{"formula": "CuMnO2", "sg": "C2/m", "xc": "harmonic phonons (r²SCAN+U, with PBEsol+U's Born charges)", "lowest q = 0 optical phonon wavenumber at the r2SCAN+U level (negative for an unstable mode) [cm^-1]": 128, "r2SCAN+U maximum zone-center phonon frequency without the nonanalytic correction [cm^-1]": 681, "lowest phonon frequency at cell-doubling wave vectors (r2SCAN+U, negative if imaginary) [cm^-1]": 45, "largest imaginary phonon frequency (r2SCAN+U, reported as negative, 0 if none) [cm^-1]": 0, "phonon ω_max (r2SCAN+U) [cm^-1]": 710, "average vibrational frequency from r2SCAN with a Hubbard U correction [cm^-1]": 339, "expt.": "highest zone-centre phonon 679 cm⁻¹ (powder, Raman scattering at room temperature)"}
{"formula": "Cu6TiO8", "sg": "I422", "xc": "r2SCAN", "max. atomic moment [μB]": 0.53, "magnetization [T]": 0.00, "energetic preference for ferromagnetism over the lowest-lying alternative ordering [meV per magnetic atom]": -90}
{"formula": "polar orthorhombic ZrO2", "case": "interstitial nickel atom", "xc": "r²SCAN, against HSE06's band edges", "donor depth below E_c [eV]": 1.70, "acceptor ionization energy [eV]": 4.60, "deepest defect level measured from the nearest band edge [eV]": 2.49}
{"formula": "Pu2Pd2In", "sg": "P4/mbm", "xc": "r2SCAN", "mass density [g/cm3]": 11.82, "formation energy with respect to competing phases [meV/atom]": -26, "cohesive energy per atom [eV atom⁻¹]": 4.10, "density of states at the Fermi level [per eV per atom]": 1.07}
{"formula": "TiAu2", "sg": "I4/mmm", "xc": "r2SCAN", "mass density [g/cm3]": 14.48, "formation energy with respect to competing phases [meV/atom]": -61, "cohesive energy per atom [eV atom⁻¹]": 4.30, "density of states at the Fermi level [per eV per atom]": 0.41}
{"formula": "LiPt3", "sg": "Pm-3m", "case": "(111) surface", "xc": "r2SCAN", "vacuum work function [eV]": 4.90}
{"formula": "Nb4Zn2C", "sg": "Fd-3m", "case": "(331)-oriented surface", "xc": "r2SCAN", "surface formation energy [J m⁻²]": 2.37}
{"formula": "spinel ZnGa2O4", "case": "(100)-oriented surface", "xc": "r2SCAN", "CBM depth below vacuum (semi-local functional) [eV]": 3.62, "depth of the valence band maximum below the vacuum level in semilocal DFT [eV]": 6.85}
{"formula": "In2Ti2O7", "sg": "Pnma", "xc": "HSE06", "calculated E_g (direct) [eV]": 2.59, "calculated SOC-corrected band gap [eV]": 2.59}
{"formula": "CaCu4Ag", "sg": "Cmmm", "xc": "r2SCAN", "compression modulus [GPa]": 97}
{"formula": "Y5W2O12", "sg": "C2/m", "xc": "r²SCAN+rVV10", "heat of formation [eV atom⁻¹]": -3.42}
{"formula": "Sc3BiO", "sg": "Pm-3m", "xc": "r²SCAN+rVV10", "mass density [g/cm3]": 6.64, "formation energy with respect to competing phases [meV/atom]": 239, "cohesive energy per atom [eV atom⁻¹]": 5.08, "density of states at the Fermi level [per eV per atom]": 1.05}